{"compound": "B2 RhHf", "experiment": "volume = 16.80 Å³/atom (diffraction)", "method": "optB88-vdW", "volume [Å³/atom]": 17.5}